Simulation summary

- orthorhombic Pb3Si6C in Imm2: DFT (r2SCAN) mass per unit volume 5.796 g/cc, avg. NN distance rNN 2.366 angstrom, length of lattice vector a 3.922 angstrom, unit cell dimension b 3.991 angstrom, cell parameter along the c axis 29.37 angstrom, average distance from the Pb site to its 4 nearest neighbors 2.595 angstrom
- monoclinic Ni7Li3 in C2/m: PET-OMat-S (machine-learned potential) formation energy 0.0 eV per atom
- hexagonal LiTaO2 in P-6m2: AM05 (remark: doubtful: it includes the strain energy of another functional's geometry) formation energy -1.9 eV per atom
- Hf3Te2 in I4/mmm, +2.25% uniaxial strain along [100]: DFT-LDA DOS near EF (about ±0.2 eV) 0.484 states/eV per atom
- rhombohedral PbCdSTe in R3m: DFT (r2SCAN) mean atomic volume 27 Å3/atom
- monoclinic C14H8N2 in P21: PBEsol+D3(BJ) (remark: doubtful: this method may have relaxed the cell to another structure than the given one) me* 2.36 m_0
- rhombohedral Rb2KAg3Sb2 in R-3m: DFT (PBEsol) mean atomic volume 32 Å3/atom
- orthorhombic LaPtAlGe in Cmcm: SevenNet-l3i5 (machine-learned potential) mean atomic volume 21 Å3/atom
- orthorhombic Bi2PbO5 in Cmc21, constrained to the Bi2GeO5 lattice: DFT (r2SCAN) optical absorption threshold at 10 per micron 2.254 eV, spectral reflectance at 589 nm 25.04 %, 589 nm refractive index 2.981, optical extinction coefficient at a wavelength of 589 nm 0.244, 193 nm refractive index 2.514, optical extinction coefficient at a wavelength of 193 nm 1.424
- Rh3Co in P63/mmc: PET-OMat-S (machine-learned potential) mean atomic volume 13 Å3/atom
- tetragonal Mg4Se2STe in I-42m: PET-OMat-S (machine-learned potential) (remark: without LO-TO splitting) top zone-centre optical mode 307 cm⁻¹
- Pb5GeSe3S3 in P4/mmm: PET-MAD-S 1.6 (machine-learned potential) formation energy -0.6 eV per atom
- trigonal Fe2Pt in P-3m1: DFT (PBEsol) net magnetization 2.0 μB per atom
- cubic Cs2NaNF6 in Fm-3m, at 6 GPa: r²SCAN+D4+SOC mean atomic volume 14 Å3/atom
- Mn3FeNi4 in P2/m: DFT (PBEsol) mean atomic volume 12 Å3/atom
- beta-CsSnBr3, (001) biaxial strain, ε = -1.5%: hybrid DFT (HSE06) length of lattice vector a 8.085 angstrom, cell parameter along the c axis 5.953 angstrom, mass per unit volume 4.193 g/cc, avg. NN distance rNN 3.095 angstrom, minimum first-shell coordination distance d_min of Cs 3.737 angstrom, largest Cs–ligand distance in the first coordination shell 4.042 angstrom [measured: unstrained CsSnBr3 (P4/mbm): a = 8.179, c = 5.819 Å (270 K, synchrotron X-ray powder diffraction)]